Computed values

crystal & symmetry & case & theory & result & lab value \\
\hline
BaSe3 & P-421m & - & DFT-HSE06 & calculated direct band gap 1.99 eV & smallest direct gap 1.7 eV (powder, optical absorption edge) \\
MgTe2O5 & No. 60 & - & r2SCAN+rVV10 & mass per unit volume 5.21 g/cm^3; E_compound − E_competing phases 12 meV/atom; cohesive energy 4.29 eV/atom & - \\
OsRu & No. 187 & - & DFT-r2SCAN & modulus of rigidity (G) 242 GPa; Young modulus 602 GPa & - \\
Th3N4 & R-3m & - & r2SCANh & formation energy from the elements -1.87 eV/atom & formation enthalpy -310 kcal/mol (298 K) \\
BaLa8CoSi6O26 & P3 & - & DFT-r2SCAN & mass per unit volume 5.42 g/cm^3; E_compound − E_competing phases 18 meV/atom; cohesive energy 6.75 eV/atom & - \\
CuRh2Mg3 & No. 65 & - & DFT-r2SCAN & mass per unit volume 6.41 g/cm^3; E_compound − E_competing phases -10 meV/atom; cohesive energy 3.72 eV/atom; density of states at the Fermi energy 0.19 per eV per atom & - \\
Mg2Ge2SbP3 & No. 5 & - & DFT-r2SCAN & formation energy from the elements -0.31 eV/atom & - \\
GaScO3 & No. 12 & - & DFT-r2SCAN & mass per unit volume 4.59 g/cm^3; E_compound − E_competing phases 0 meV/atom; cohesive energy 6.05 eV/atom & - \\
CoPtF6 & R-3 & - & r2SCAN+U & modulus of rigidity (G) 27 GPa; Young modulus 66 GPa & - \\
ClOF8P & No. 33 & - & r2SCAN+rVV10 & modulus of rigidity (G) 7 GPa; Young modulus 20 GPa & - \\
CsTe4 & No. 14 & - & r2SCANh & volume per atom 42.5 A^3/atom & - \\
Cr2Ti4Ge5 & No. 72 & (120) slab & DFT-r2SCAN & WF 4.37 eV & - \\